First-principles data

Formula & Symmetry & Case & experiment & Method & Remark & Result \\
\hline
FeCo2NiB2 & Fmm2 & - & - & hybrid DFT (HSE06) & - & D(E) averaged from about 0.4 eV below to about 0.4 eV above E$_F$ 0.253 states/eV per atom; spin polarization around the Fermi energy -11.78 %; largest local spin magnetic moment μ$_{spin}$ 3.255 μ_B \\
Mo1 V7 & I4/mmm & - & - & DFT (r2SCAN) & - & density 6.948 g/cm³; mean nearest-neighbour distance 2.570 Å; lattice constant a 4.247 Å; c-axis lattice parameter 11.99 Å; average nearest-neighbor distance at the 8-coordinate Mo site 2.604 Å \\
Al4NP2As & Amm2 & - & - & DFT (PBEsol) & - & formation energy from the elements -0.52 eV per atom \\
Br5 Cl1 K2 Ru1 & I4mm & - & - & PBEsol+SOC & - & total magnetic moment per atom 0.22 μB per atom \\
Mo1 N2 Ta1 & Pmn2$_1$ & - & - & HSE12s+SOC & - & theoretical electronic band gap 0.00 eV \\
Be1 S5 Zn4 & I$\bar{4}$m2 & - & - & HISS & - & bulk modulus B 86 GPa \\
Sb1 Zn2 Zr1 & I$\bar{4}$m2 & - & - & DFT (r2SCAN) & - & basal-plane ρλ 15.47 10⁻¹⁶ Ω m²; ρλ along the c-axis 24.32 10⁻¹⁶ Ω m² \\
Al1 B4 N5 & R3m & pressurized to 10 GPa & - & hybrid DFT (HSE06) & - & theoretical electronic band gap 4.15 eV \\
F6 Sn1 Zn1 & R$\bar{3}$ & biaxially strained by +1.5% in the (0001) plane & - & DFT (PBEsol) & - & lowest zone-center optical phonon frequency (negative if imaginary) 95.69 1/cm; ε$_∞$ (isotropic average) 2.371; long-wavelength refractive index n$_∞$ averaged over polarisation directions 1.540; birefringence Δn (n$_e$ − n$_o$) 0.009 \\
Hf5Ag & P4/mmm & - & - & HISS & - & average volume per atom 21.9 Å3/atom \\
Ga6 Si5 & R$\bar{3}$c & - & - & DFT (r2SCAN) & - & formation energy from the elements 0.15 eV per atom \\
Ni1 Ru1 Y2 & P4/mmm & - & - & DFT (PBEsol) & - & bulk modulus B 108 GPa \\
C6 Hf2 V1 W3 & P3m1 & - & - & SG4 & - & formation energy from the elements -0.37 eV per atom \\
Ca2Ag3Ga & Cm & - & - & DFT (r2SCAN) & - & D(E) averaged from about 0.2 eV below to about 0.2 eV above E$_F$ 0.520 states/eV per atom; direction-averaged Drude plasma frequency 3.836 eV; (ρλ)_avg over directions 16.89 10⁻¹⁶ Ω m² \\
Ni1 Si1 Ta1 & F$\bar{4}$3m & biaxially strained by -2% in the (001) plane & - & MACE-MPA-0 (machine-learned potential) & - & lowest zone-center optical phonon frequency (negative if imaginary) 190.5 1/cm \\
Mn1 Pt1 Te4 & P2/m & - & - & HSE12s & not the ground state & total magnetic moment per atom 0.59 μB per atom \\
O2 Y1 & P$\bar{1}$ & - & - & HSEsol & - & theoretical electronic band gap 0.00 eV \\
Cr1 Se2 & Cmcm & - & - & PBEsol+DMFT & - & long-time d-shell moment in the paramagnet (maximum over sites) 0.267 μ_B; largest instantaneous d-electron local moment 2.134 μ_B \\
CdIn2SiAs3P & Cm & - & - & r2SCAN+rVV10 & - & harmonic average of the effective mass of holes over crystal directions 0.172 m₀; E$_{mix}$ (ref. CdIn$_2$SiAs$_4$ and CdIn$_2$SiP$_4$, both I$\bar{4}$2m) 2.499 meV atom⁻¹ \\
Cu2 In1 Se4 Tl1 & I$\bar{4}$ & - & - & MS0 & - & theoretical electronic band gap 0.00 eV \\
Cu3 S4 Sb1 & I$\bar{4}$2m & at the lattice parameters of Cu$_3$SbSe$_4$ & unstrained Cu3 S4 Sb1 (famatinite, I-42m): band gap = 0.74 eV (298 K) & HISS & doubtful & theoretical electronic band gap 0.59 eV \\
Co1 Pt1 Si4 & R$\bar{3}$m & - & - & DFT (LDA) & - & formation energy from the elements -0.56 eV per atom \\
C1 Cu1 V2 & R3m & at the lattice parameters of V$_2$RhC & - & DFT (r2SCAN) & - & D(E) averaged from about 0.2 eV below to about 0.2 eV above E$_F$ 0.895 states/eV per atom; mean Fermi velocity ⟨v$_F$⟩ 2.402 10⁵ m/s; direction-averaged Drude plasma frequency 4.015 eV; intraband plasma energy for polarisation parallel to the basal plane 4.047 eV; c-axis unscreened plasma energy 3.951 eV; (ρλ)_avg over directions 8.609 10⁻¹⁶ Ω m² \\
Ir1 Ni1 W6 & Pm$\bar{3}$ & - & - & DFT (LDA) & - & formation energy from the elements 0.06 eV per atom \\
Ba3 Ca1 O9 Ru2 & P$\bar{3}$m1 & - & Ba3 Ca1 O9 Ru2 (P63/mmc): volume = 14.60 Å³/atom (diffraction) & DFT (r2SCAN) & - & average volume per atom 13.8 Å3/atom \\
In2Ga2STe3 & P3m1 & +1.5% biaxial strain in the (0001) plane & - & rVV10 & - & elastic strain energy 3.043 meV atom⁻¹; average in-plane stress (tensile positive) 0.993 GPa \\
ordered YSb$_{0.25}$As$_{0.75}$ & Pm$\bar{3}$m & - & - & DFT (r2SCAN) & - & density 5.595 g/cm³; mean nearest-neighbour distance 2.964 Å; lattice constant a 5.929 Å; average nearest-neighbor distance around Sb (CN = 6) 2.964 Å; average nearest-neighbor distance around As (CN = 6) 2.964 Å \\
Al1 Br6 Lu1 & C2 & - & - & HSE06+D3 & - & theoretical electronic band gap 4.72 eV \\
Li2 S2 Sc1 Se2 Tl1 & P1 & - & - & PET-OMat-S (machine-learned potential) & - & bulk modulus B 31 GPa \\
L12 MnPt$_3$ & - & biaxially strained by -1% in the (111) plane & - & MACE-MPA-0 (machine-learned potential) & without LO-TO splitting & highest optical phonon frequency at Γ 197 1/cm \\
ordered In$_{0.25}$Al$_{0.75}$P$_{0.5}$Sb$_{0.5}$ & Cm & - & - & SevenNet-0 (machine-learned potential) & without LO-TO splitting & highest optical phonon frequency at Γ 394 1/cm \\
As1 La1 Ru2 Si1 & I4mm & pressurized to 4 GPa & - & DFT (r2SCAN) & - & lowest zone-center optical phonon frequency (negative if imaginary) 124.0 1/cm \\